According to SevenNet-0 (machine-learned potential), BiPO4 [Cmcm, no. 63] has a volume of 13.9 Å^3/atom. Experiment gives BiPO4 (P21/m) a volume of 13.44 Å³/atom (diffraction).

At the PBE level, Zn4W3Zr3 [Amm2, no. 38] (keeping the Ti3W3Zn4 lattice) shows a calculated energy band gap of 0.00 eV.

At the PET-MAD-S 1.6 (machine-learned potential) level, Tl2SrPbI6 [C2/m] (-1.5% biaxial strain in the (001) plane) shows a volume of 42.2 Å^3/atom.

According to PBEsol, Mg3Se2S [Cmc2_1, no. 36] has a length of lattice vector a of 12.47 Å, a lattice constant b of 7.192 Å, a lattice parameter c of 6.653 Å, a crystal density of 2.926 g/cm^3, an average nearest-neighbour interatomic distance of 2.488 Å and a distance from sulfur to the closest atom in its first coordination shell of 2.449 Å.